Calculated properties

Crystal & Symmetry & System & Functional & Remark & Result & observed \\
\hline
AlAgSiS₄ & I4̄ & -0.5% (001) biaxial strain & DFT (r2SCAN) & - & lattice constant a 5.703 Å; lattice constant c 9.485 Å; density 3.134 g/cm³; mean distance to the nearest neighbour 2.211 Å; shortest distance from Si to its first shell of neighbours 2.134 Å; longest distance from Si to its first shell of neighbours 2.134 Å & - \\
Nb2WMoC4 & Cm & - & SOGGA11 & - & theoretical band gap 0.0 eV & - \\
SbTe₅ & P2/m & +3% (001) biaxial strain & PET-OMAD-S (machine-learned potential) & - & lowest optical phonon at the zone centre (negative if imaginary) 11.56 cm⁻¹ & - \\
In₄Si₃GeO₁₄ & P1 & - & hybrid DFT (HSE06) & doubtful: the cell and its end members may not have kept one structure & energy of mixing from In2Si2O7 and In2Ge2O7 in the P21/c structure 3.917 meV/atom & - \\
Ga₂Zn₂LuSr & P3̄m1 & - & DFT-PBEsol & without LO-TO splitting & highest zone-center phonon frequency 216 cm⁻¹ & - \\
HfZrAs2S2 & Imm2 & - & DFT-PBEsol & - & volume 18 Å³ per atom & - \\
HfS₂ & P2₁/c & - & DFT (r2SCAN) & - & theoretical band gap 1.2 eV & HfS2 (P-3m1): band gap 1.7 eV \\
SrBaAsI & R3m & under biaxial strain of +1.6% in the (112̄0) plane, other dimensions fixed & DFT-PBEsol & without LO-TO splitting & highest zone-center phonon frequency 143 cm⁻¹ & - \\
Ni₅GeSn & P4/mmm & - & BLYP & - & volume 14 Å³ per atom & - \\
Ta₂AlScO₈ & Cmmm & - & evGW@r2SCAN & - & theoretical band gap 4.9 eV & - \\
AuTaO3 & R-3c & - & LDA+U & - & hole mass (harmonic mean over directions) 1.265 m_e & - \\
Tl₄AsBi₃ & P4̄3m & - & r2SCAN+D3(BJ) & doubtful: it includes the strain energy of another functional's geometry & formation energy 0.2 eV per atom & - \\
Rb₃CsTeSe & I2₁2₁2₁ & - & SevenNet-0 (machine-learned potential) & - & transverse speed of sound in a polycrystal 1.196 km/s; elastic Debye temperature 107.9 K & - \\
CaZrIr2 & P4/mmm & -3% biaxial strain in the (001) plane & DFT (r2SCAN) & doubtful & mean Fermi velocity 7.462 10⁵ m/s & - \\
GaAg₂MgBa & Imm2 & - & PET-MAD-S 1.6 (machine-learned potential) & doubtful: it relaxed to a cell whose proportions differ from the given one's by over 8% & lowest optical phonon at the zone centre (negative if imaginary) 65.37 cm⁻¹ & - \\
NbLuO₄ & Cmc2₁ & - & DFT-PBEsol & - & mean electron effective mass 1.49 electron masses & - \\